DFT results

| Crystal | Space group | System | experiment | Functional | Remark | Result |
|---|---|---|---|---|---|---|
| wurtzite AgBr | P63mc | (11-20) surface, 17.4 Å film | - | PET-MAD-S 1.6 (machine-learned potential) | - | E_surf 0.09 J/m2 |
| ordered YAl0.5Ga1.5N3 | P1 | - | - | PET-OMat-S (machine-learned potential) | - | VRH shear modulus G 65.75 GPa; E_Hill 172.0 GPa; largest normal-mode wavenumber at the simulation cell's Brillouin-zone center 677.1 cm-1; enthalpy of mixing ΔH_mix from the Cmc21 end members YAl2N3 and YGa2N3 0.302 meV per atom; Poisson's ratio (Hill) 0.308; polycrystalline longitudinal elastic wave velocity v_l 6.761 km/s |
| Cr2SbBr2I | Pmm2 | two-dimensional crystal, 1L | - | rev-vdW-DF2 | - | calculated band gap E_g 0.00 eV |
| tricobalt tetrasulfide (Co3S4) | I41/amd | O_i⁰, 28-atom host supercell | - | DFT (PBEsol) | - | maximum host-atom displacement Δr_max 0.170 Å |
| PbSnO2 | Imma | (110) slab, 7.9 Å thick | - | DFT (PBE) | - | ionization potential 4.58 eV |
| HfNbCN | R3m | V_N⁰, pure-element reservoirs, 28-atom supercell | - | DFT-LDA | - | defect formation enthalpy ΔH_f 2.97 eV |
| ordered In0.75Ga0.25Se | P3m1 | Sb_Se (site 4 of 4), 25% Sb doping, -2% biaxial strain in the (0001) plane | - | PBE+D3(BJ) | - | lattice parameter along the a axis 3.883 Å; lattice parameter c 17.25 Å; average of the 3 shortest interatomic distances from the doping site 2.908 Å; relative change in volume per atom 3.106 % |
| tetragonal zirconium dioxide | - | - | volume = 11.16 Å³/atom (diffraction) | MACE-MPA-0 (machine-learned potential) | - | volume 11.8 Å^3/atom |
| AlInSbBi | Pmm2 | - | - | r²SCAN+rVV10 | - | density of states within about 0.4 eV of the Fermi energy 0.236 states/eV per atom |
| ordered GeS0.25Se0.25Te0.5 | Pm | two-dimensional crystal, 2L | - | rev-vdW-DF2 | - | calculated band gap E_g 0.30 eV |
| ZnSiN2 | R3m | - | - | DFT (PBEsol) | - | volume 10.4 Å^3/atom |
| Fe2CoNi | P4/mmm | - | - | DFT-LDA | - | lowest q = 0 optical phonon frequency ν_opt (minus sign if imaginary) 199.1 cm-1 |
| NbW3S4Se4 | Pm | - | - | DFT-LDA | - | density of states within about 0.4 eV of the Fermi energy 0.244 states/eV per atom |
| wurtzite cadmium telluride | P63mc | (10-10) slab, 15.9 Å thick | - | r2SCAN meta-GGA | - | average nearest-neighbour interatomic distance 2.803 Å; z_max − z_min of the slab's atomic positions 13.90 Å; minimum interatomic distance 2.719 Å |
| α-ZnP2 | P43212 | (001) surface, 13.8 Å film | - | DFT (PBEsol) | - | average nearest-neighbour interatomic distance 2.223 Å; z_max − z_min of the slab's atomic positions 11.98 Å; minimum interatomic distance 2.171 Å |
| Co9Pd5 | P3m1 | - | - | DFT (PBE) | doubtful: it includes the strain energy of another functional's geometry | formation energy per atom 0.09 eV atom⁻¹ |
| Sr2TiSnO6 | I4/m | - | - | DFT (PBE) | doubtful: the cell and its end members may not have kept one structure | enthalpy of mixing ΔH_mix from the I4/mcm end members SrTiO3 and SrSnO3 4.859 meV per atom |
| NiClI | R3m | sheet, 1 layer | - | r²SCAN+rVV10 | - | calculated band gap E_g 0.90 eV |
| GaAlInP3 | P3m1 | - | - | SevenNet-l3i5 (machine-learned potential) | - | formation energy per atom -0.41 eV atom⁻¹ |
| η2-AlCu | C2/m | neutral Cu vacancy (site 3 of 3), 30-atom cell | - | DFT (PBEsol) | - | density of states within about 0.4 eV of the Fermi energy 0.205 states/eV per atom |
| rutile-type calcium bromide | - | (001) slab, 6.6 Å thick | - | SCAN | doubtful: it includes the strain energy of another functional's geometry | E_surf 0.42 J/m2 |
| In2GaSb3 | Imm2 | (010) slab, 13.5 Å thick | - | HSE06 hybrid DFT | - | ionization potential 4.80 eV |
| ordered Al0.5Ga0.5N | Pca21 | (100) slab, 11.0 Å thick | - | DFT (PBEsol) | - | ionization potential 5.78 eV |
| Zr2NbSiN2 | Cm | - | - | PET-MAD-S 1.6 (machine-learned potential) | - | formation energy per atom -0.93 eV atom⁻¹ |